{"compound": "CrWN2", "space_group": "Pmm2", "method": "DFT-PBEsol", "unit-cell edge length a [Å]": 2.740, "unit-cell parameter b [Å]": 2.774, "lattice parameter c [Å]": 4.767, "density [g/cm3]": 12.09, "avg. NN distance rNN [Å]": 2.090, "distance from nitrogen to the closest atom in its first coordination shell [Å]": 2.076}
{"compound": "NiPt₇Ge₄Si₄", "space_group": "Pm", "method": "DFT-PBE", "unit-cell edge length a [Å]": 5.682, "unit-cell parameter b [Å]": 3.641, "lattice parameter c [Å]": 12.20, "density [g/cm3]": 12.02, "avg. NN distance rNN [Å]": 2.442, "β (conventional cell) [deg]": 90.03}
{"compound": "MoWSeTe₃", "space_group": "Pm", "system": "biaxially strained by +1% in the (001) plane", "method": "PBE+D3(BJ)", "unit-cell edge length a [Å]": 6.216, "unit-cell parameter b [Å]": 3.465, "lattice parameter c [Å]": 13.11, "density [g/cm3]": 8.725, "avg. NN distance rNN [Å]": 2.692, "distance from molybdenum to the closest atom in its first coordination shell [Å]": 2.626}
{"compound": "WPb₃O₅BrCl", "space_group": "Cmcm", "system": "biaxially strained by -1% in the (010) plane", "method": "DFT-r2SCAN", "unit-cell edge length a [Å]": 5.594, "unit-cell parameter b [Å]": 13.48, "lattice parameter c [Å]": 11.08, "density [g/cm3]": 7.956, "avg. NN distance rNN [Å]": 2.239, "distance from bromine to the closest atom in its first coordination shell [Å]": 3.094}
{"compound": "SnMn₅Ge₂", "space_group": "Pbam", "method": "DFT-PBE", "unit-cell edge length a [Å]": 5.514, "unit-cell parameter b [Å]": 11.06, "lattice parameter c [Å]": 3.667}
{"compound": "In₃NPAs", "space_group": "P3m1", "system": "uniaxial [0001] strain of -1.5%", "method": "DFT-PBE", "unit-cell edge length a [Å]": 4.059, "lattice parameter c [Å]": 9.910, "density [g/cm3]": 5.453, "avg. NN distance rNN [Å]": 2.393, "distance from nitrogen to the closest atom in its first coordination shell [Å]": 2.166, "maximum distance from N to its first-shell neighbors [Å]": 2.401}
{"compound": "GaB₃SbAs₃", "space_group": "R3m", "system": "Cm ordered phase, 50% dissimilar pairs", "method": "DFT-PBEsol", "unit-cell edge length a [Å]": 7.242, "lattice parameter c [Å]": 8.894, "density [g/cm3]": 5.521, "avg. NN distance rNN [Å]": 2.180}
{"compound": "Sc₃GaN₄", "space_group": "Pmm2", "system": "P = 8 GPa", "method": "DFT-PBE", "unit-cell edge length a [Å]": 3.562, "unit-cell parameter b [Å]": 4.454, "lattice parameter c [Å]": 6.293, "density [g/cm3]": 4.335, "avg. NN distance rNN [Å]": 2.050, "distance from scandium to the closest atom in its first coordination shell [Å]": 2.043}
{"compound": "Ta₂AgLiO₆", "space_group": "R32", "system": "biaxially strained by +1.5% in the (0001) plane", "method": "DFT-PBEsol", "unit-cell edge length a [Å]": 5.429, "lattice parameter c [Å]": 13.60, "density [g/cm3]": 8.215, "avg. NN distance rNN [Å]": 2.042, "distance from silver to the closest atom in its first coordination shell [Å]": 2.317, "maximum distance from Ag to its first-shell neighbors [Å]": 2.317}
{"compound": "W3MoSe8", "space_group": "Pmm2", "system": "+1.5% biaxial strain in the (010) plane", "method": "PBE+D3(BJ)", "unit-cell edge length a [Å]": 3.326, "unit-cell parameter b [Å]": 12.68, "lattice parameter c [Å]": 5.762, "density [g/cm3]": 8.738, "avg. NN distance rNN [Å]": 2.540, "distance from selenium to the closest atom in its first coordination shell [Å]": 2.536}
{"compound": "TiCl₄", "space_group": "C2/c", "method": "PBE+D3(BJ)", "remark": "doubtful", "unit-cell edge length a [Å]": 11.68, "unit-cell parameter b [Å]": 7.197}
{"compound": "CoRuSi₂", "space_group": "P2₁", "system": "biaxially strained by -3% in the (001) plane", "method": "DFT-PBEsol", "unit-cell edge length a [Å]": 4.423, "unit-cell parameter b [Å]": 4.424, "lattice parameter c [Å]": 4.718, "density [g/cm3]": 7.776, "avg. NN distance rNN [Å]": 2.307, "distance from cobalt to the closest atom in its first coordination shell [Å]": 2.307}
{"compound": "ScYN₂", "space_group": "P4/mmm", "method": "DFT-PBEsol", "unit-cell edge length a [Å]": 3.315, "lattice parameter c [Å]": 4.675, "density [g/cm3]": 5.232, "avg. NN distance rNN [Å]": 2.337}
{"compound": "SbSeI", "space_group": "Pnma", "system": "-1.2% biaxial strain in the (100) plane", "experiment": "SbSeI (Pnma): a = 8.708, b = 4.131, c = 10.422 Å (on the paper's own axes); unstrained SbSeI (Pnma): density 5.8 g/cm³ (single crystal)", "method": "PBE+D3(BJ)", "unit-cell edge length a [Å]": 8.701, "unit-cell parameter b [Å]": 4.058, "lattice parameter c [Å]": 10.28, "density [g/cm3]": 5.997, "avg. NN distance rNN [Å]": 2.817, "distance from antimony to the closest atom in its first coordination shell [Å]": 2.654}
{"compound": "W2TeMoO12", "space_group": "Pmmm", "method": "DFT-PBEsol", "unit-cell edge length a [Å]": 3.797, "unit-cell parameter b [Å]": 7.588, "lattice parameter c [Å]": 7.593, "density [g/cm3]": 5.944, "avg. NN distance rNN [Å]": 1.895, "distance from tellurium to the closest atom in its first coordination shell [Å]": 1.899}
{"compound": "Ga2AlAs2Sb", "space_group": "P3m1", "method": "DFT-r2SCAN", "unit-cell edge length a [Å]": 4.123, "lattice parameter c [Å]": 10.12, "density [g/cm3]": 4.883, "avg. NN distance rNN [Å]": 2.486}